## L10 NiFe [P4/mmm], (110) surface, 5.2 Å film
r2SCAN+rVV10 results
remark: doubtful: it includes the strain energy of another functional's geometry
surface energy: 2.85 J m⁻²

## (11-20) Y2ScAlO6 surface [R-3, #148], d_slab = 10.9 Å
N12 results
EA: 2.03 eV

## (110) Sc4RhGa3 surface [P4/mmm, #123], d_slab = 11.6 Å
HSEsol results
computed E_gap: 0.00 eV

## In2Ga4AsSb5 [P3m1, #156], Se-on-Sb substitution (site 3 of 5), on 1 of 15 sublattice sites
PET-OMat-S (machine-learned potential) results
ΔE_sub: -0.78 eV

## (110) Mo8Ru surface [I4/mmm, #139], d_slab = 6.6 Å
WC results
electronic DOS in a window of about ±0.2 eV centered on the Fermi energy: 1.282 states/eV per atom

## BNT (NaBiTi2O6) [P4mm, #99]
HSE results
computed maximum bandgap in the neighbourhood of the Fermi energy: 3.761 eV
computed E_gap (HOMO-LUMO): 3.761 eV
experiment: Bi0.5Na0.5TiO3 (rhombohedral perovskite, R3c): band gap = 3.07 eV (powder, UV-vis absorption)

## perovskite strontium ferrate(IV), Hf-on-Sr substitution, on 1 of 7 sublattice sites
r²SCAN results
remark: doubtful: the result may have an error that comes from the set-up or the analysis
average bond length at the dopant site (12 nearest neighbors): 2.527 Å

## Ti4In3 [P6_3/m, #176]
GGA-PBEsol results
remark: without LO-TO splitting
maximum zone-center phonon frequency (no LO-TO splitting): 253 cm⁻¹